| formula | space group | measured | functional | remark | result |
|---|---|---|---|---|---|
| Ra2FeRuO6 | P63mc | - | r2SCAN+U | - | mean atomic volume 14.3 Å³/atom |
| NaGdSiS4 | P212121 | - | r²SCAN | the magnetic order is undecided | total magnetic moment per atom 0.00 μB per atom |
| Tl3SbSe3 | R3m | - | DD-RSH-CAM with spin-orbit coupling | - | theoretical energy gap 1.29 eV |
| Ba3Hf2SnO9 | P-3m1 | - | r2SCANh | - | mean atomic volume 14.3 Å³/atom |
| Cs2PdI2Br4 | I4/mmm | - | r2SCAN+rVV10 | - | theoretical energy gap 0.10 eV |
| MnTcO3 | R3c | - | r²SCAN | - | largest local moment 4.00 μB; saturation magnetization 0.00 T; min(E_non-FM) − E_FM -202 meV per magnetic atom |
| tristrontium uranate (Sr3UO6) | P21/c | volume = 16.09 Å³/atom (diffraction) | PBE | - | mean atomic volume 16.5 Å³/atom |
| zircon-type praseodymium chromate(V) | - | - | r2SCAN+U | - | ΔH_f -2.73 eV/atom |